According to rVV10, SiSe2 (P-3m1) has a cell volume per atom of 22.3 Å³ per atom. As measured, SiSe2 (Ibam) has a volume of 28.28 Å³/atom (diffraction).
At the DFT-PBEsol level, Ti (#191) (-1.5% axial strain in the [0001] direction) shows a cell volume per atom of 16.3 Å³ per atom. As measured, unstrained Ti (P63/mmc) has a volume of 17.66 Å³/atom (diffraction).